DFT results

Y₂Ir₃Ga in R3̄m; vdW-DF-cx; average DOS within approximately ±0.4 eV of the Fermi level 0.641 states/eV per atom
Y₂Ni₆B in Fm3̄m; MACE-MPA-0 (machine-learned potential) (remark: doubtful: the cell is unstable against strain in DFT); bulk modulus B 126 GPa
Ru3Co5 in Pmm2; DFT (PBEsol); ΔH_f 0.1 eV per atom
YRh₂Sn in P6₃/mmc, (101̄0) face, d_slab = 11.5 Å; hybrid DFT (HSE06); calculated E_g 0.0 eV
Cu2SnS2Se in Cmc21, (110) surface, 17.3 Å film; hybrid DFT (HSE06); electron affinity χ 4.8 eV
Sr₂CuGe₂O₇ in P4̄2₁m, (100) face, d_slab = 8.3 Å; DFT (PBEsol); maximum spin magnetic moment on a single atom 0.499 Bohr magnetons
Sc₆OsTe₂ in P6̄2m; DFT (r2SCAN); lattice constant a 7.712 Å; c 3.883 Å; vs experiment: a = 7.627, c = 3.864 Å (diffraction)
Y₄SnTe₄ in C2/m; DFT (r2SCAN); average DOS within approximately ±0.2 eV of the Fermi level 0.066 states/eV per atom